First-principles data

PBEsol predicts that Au5In (C2/m) has a mean Au-site bond distance (CN = 12) of 2.921 angstrom. LDA predicts that Al3PBiSb (P3m1) has a V/N of 26.2 Å^3/atom. r2SCAN+D4 predicts that ordered Hg0.75Zn0.25Te (Amm2) (at 1 GPa) has a V/N of 32.5 Å^3/atom. r2SCAN predicts that AgCu2I4 (P-42m) (+1.2% biaxial strain in the (001) plane) (remark: doubtful: the average over energy may be far from the value at the Fermi level itself, and can even change the other way) has an electronic density of states near the Fermi level (within about 0.2 eV) of 0.790 states/eV per atom. vdW-DF3-opt1 gives Sr2CuInO3S (P4/nmm) a calculated E_g of 0.80 eV. Experiment gives Sr2CuInO3S (P4/nmm) a band gap of 2.29 eV (powder, diffuse reflectance). HSE06 gives SnCdS2 (R-3m) a min. optical phonon freq. at Γ (imag. as negative) of 42.50 cm^-1. WC gives CuBS2 (I-42d) (+2.25% biaxial strain in the (100) plane, other dimensions held) an E_strain of 11.15 meV/atom and an average in-plane stress (σ_xx + σ_yy)/2 (tensile > 0) of 5.768 GPa. PBEsol gives Mg2SeTe (P3m1) a min. optical phonon freq. at Γ (imag. as negative) of 45.33 cm^-1, a mean κ_lat (T = 300 K) of 7.949 W m⁻¹ K⁻¹, a κ_ph(300 K) perpendicular to the c axis of 8.427 W m⁻¹ K⁻¹, a κ_L along the c axis at 300 K of 6.993 W m⁻¹ K⁻¹ and an average lattice thermal conductivity of the isotopically pure crystal at 300 K of 8.269 W m⁻¹ K⁻¹.